3R-InCuO2 by HSE06 -> HSE06-calculated position of the strongest infrared absorption line 373 1/cm, IR intensity of the strongest mode (HSE06) 1107 km/mol per formula unit, total IR intensity per unit volume (HSE06) 32.23 km/mol per Å³, HSE06-calculated ratio of the strongest infrared line's strength to the summed strength of all lines 63 %, highest Γ-point phonon frequency without LO–TO splitting (HSE06) 675 1/cm [experiment: highest zone-centre phonon = 678 cm⁻¹ (3-layer polytype, powder, Raman)]
delafossite AlCuO2 (space group R-3m) by HSE06 -> HSE06-calculated position of the strongest infrared absorption line 495 1/cm, IR intensity of the strongest mode (HSE06) 1637 km/mol per formula unit, total IR intensity per unit volume (HSE06) 63.85 km/mol per Å³, HSE06-calculated ratio of the strongest infrared line's strength to the summed strength of all lines 64 %, highest Γ-point phonon frequency without LO–TO splitting (HSE06) 773 1/cm [experiment: highest zone-centre phonon = 767.2 cm⁻¹ (rhombohedral delafossite, Raman spectroscopy)]
KNaRuOsO6 (space group R-3) by HSE06 -> HSE06-calculated position of the strongest infrared absorption line 464 1/cm, IR intensity of the strongest mode (HSE06) 9005 km/mol per formula unit, total IR intensity per unit volume (HSE06) 83.40 km/mol per Å³, HSE06-calculated ratio of the strongest infrared line's strength to the summed strength of all lines 80 %, highest Γ-point phonon frequency without LO–TO splitting (HSE06) 672 1/cm
GeSi2N4 (space group P21/m) by HSE06 (remark: with a line 82% as strong at 846 cm⁻¹) -> HSE06-calculated position of the strongest infrared absorption line 876 1/cm
orthorhombic copper selenide Cu2Se (space group Pca21) by HSE06+D3 -> HSE06-calculated position of the strongest infrared absorption line 110 1/cm, IR intensity of the strongest mode (HSE06) 44 km/mol per formula unit, total IR intensity per unit volume (HSE06) 4.38 km/mol per Å³, HSE06-calculated ratio of the strongest infrared line's strength to the summed strength of all lines 22 %, highest Γ-point phonon frequency without LO–TO splitting (HSE06) 253 1/cm
monoclinic copper titanium niobium oxide Cu2Ti3Nb2O12 (space group P21/c) by HSE06 -> HSE06-calculated position of the strongest infrared absorption line 506 1/cm, IR intensity of the strongest mode (HSE06) 4683 km/mol per formula unit, total IR intensity per unit volume (HSE06) 126.15 km/mol per Å³, HSE06-calculated ratio of the strongest infrared line's strength to the summed strength of all lines 16 %, highest Γ-point phonon frequency without LO–TO splitting (HSE06) 944 1/cm
marcasite RuP2 by HSE06 -> HSE06-calculated position of the strongest infrared absorption line 282 1/cm, IR intensity of the strongest mode (HSE06) 1138 km/mol per formula unit, total IR intensity per unit volume (HSE06) 58.15 km/mol per Å³, HSE06-calculated ratio of the strongest infrared line's strength to the summed strength of all lines 46 %, highest Γ-point phonon frequency without LO–TO splitting (HSE06) 522 1/cm